How well do first-principles methods describe CuCr2O7·2H2O (P21/c)?

Volume. Calculations give 10.54 Å³/atom with r2SCAN+rVV10 and 10.62 Å³/atom with r2SCAN+U+rVV10. In the lab it is 11.31 Å³/atom (diffraction).